{"compound": "La3Cu2BiO8", "space_group": "P4mm", "system": "Au substituting for Cu (site 1 of 2), 1 in 4", "method": "TASK", "density of states within about 0.4 eV of the Fermi level [states/eV per atom]": 0.101, "net spin moment of the cell [μB]": 0.395, "largest spin moment on one atom [μB]": 0.133}
{"compound": "Ta3NbTi2C6", "space_group": "P3m1", "system": "neutral C vacancy (site 2 of 6), 48-atom cell", "method": "r²SCAN", "density of states within about 0.4 eV of the Fermi level [states/eV per atom]": 0.306}
{"compound": "hexagonal Pt3Ti2Zr3", "space_group": "P63/mcm", "system": "neutral Ti self-interstitial (Ti_i), 32-atom host supercell", "method": "HSE06", "density of states within about 0.4 eV of the Fermi level [states/eV per atom]": 0.693}
{"compound": "trigonal CN3Nb2W2", "space_group": "P3m1", "system": "Ti-on-Nb substitution (Ti_Nb) (site 1 of 4), with 25% titanium", "method": "PBEsol", "density of states within about 0.4 eV of the Fermi level [states/eV per atom]": 0.244}
{"compound": "Zr5Ir3", "space_group": "P63/mcm", "system": "Au substituting for Ir, 16.7% Au", "method": "PBEsol", "density of states within about 0.4 eV of the Fermi level [states/eV per atom]": 0.919}
{"compound": "cubic CoCrMnSi", "space_group": "F-43m", "system": "neutral antisite Mn on the Si sublattice (Mn_Si), 32-atom host supercell", "method": "PBEsol", "remark": "doubtful", "density of states within about 0.4 eV of the Fermi level [states/eV per atom]": 0.560, "spin polarisation near the Fermi level [%]": 51.34, "net spin moment of the cell [μB]": 18.96, "largest spin moment on one atom [μB]": 2.730}
{"compound": "orthorhombic titanium monotelluride", "space_group": "Pnma", "system": "Cl-on-Te substitution (Cl_Te), site fraction 1/16", "method": "HSEsol", "density of states within about 0.4 eV of the Fermi level [states/eV per atom]": 0.424}
{"compound": "tetragonal La2P4Pt3Ru", "space_group": "P-4m2", "system": "neutral La monovacancy (V_La), 30-atom host supercell", "method": "OFR2", "density of states within about 0.4 eV of the Fermi level [states/eV per atom]": 0.544}
{"compound": "orthorhombic AlCHf3", "space_group": "Cmcm", "method": "HSE06", "density of states within about 0.4 eV of the Fermi level [states/eV per atom]": 0.405}
{"compound": "orthorhombic lanthanum ferrite", "space_group": "Imma", "measured": "LaFeO3 (orthorhombic perovskite, Pnma): ordered moment 4.6 μB (for Fe)", "method": "BEEF-vdW", "density of states within about 0.4 eV of the Fermi level [states/eV per atom]": 0.585, "spin polarisation near the Fermi level [%]": -53.11, "largest spin moment on one atom [μB]": 3.264}
{"compound": "tetragonal Ba2Pd4ScSn3", "space_group": "P-4m2", "method": "HSE03", "density of states within about 0.4 eV of the Fermi level [states/eV per atom]": 0.536}
{"compound": "Hf2SnS5Te", "space_group": "P3m1", "system": "neutral Hf vacancy (3-fold site), 36-atom cell", "method": "HISS", "density of states within about 0.4 eV of the Fermi level [states/eV per atom]": 0.059}
{"compound": "trigonal Al4CoCu", "space_group": "P3m1", "system": "Si-on-Al substitution (Si_Al) (next to 9 Al and 3 Cu), site fraction 1/16", "method": "r²SCAN", "density of states within about 0.4 eV of the Fermi level [states/eV per atom]": 0.410, "spin polarisation near the Fermi level [%]": -22.04, "net spin moment of the cell [μB]": 3.738, "largest spin moment on one atom [μB]": 1.070}
{"compound": "cubic Al12V", "space_group": "Im-3", "system": "Ge-on-Al substitution (Ge_Al), site fraction 1/24", "method": "PBEsol", "density of states within about 0.4 eV of the Fermi level [states/eV per atom]": 0.498}
{"compound": "delafossite CoO2Pd", "space_group": "R-3m", "method": "r²SCAN+rVV10", "density of states within about 0.4 eV of the Fermi level [states/eV per atom]": 0.167}
{"compound": "tetragonal Mg3Pt12W", "space_group": "P4/mmm", "system": "Sn-on-Mg substitution (Sn_Mg) (site 1 of 2), site fraction 1/6", "method": "HSE06", "density of states within about 0.4 eV of the Fermi level [states/eV per atom]": 0.477}